Computed values

crystal	case	theory	remark	highest zone-center phonon frequency [cm-1]	experimental value
rock salt strontia	at 12 GPa	PBE	without LO-TO splitting	256	SrO (Fm-3m) at ambient pressure: highest zone-centre phonon = 227 cm⁻¹ (infrared dielectric response)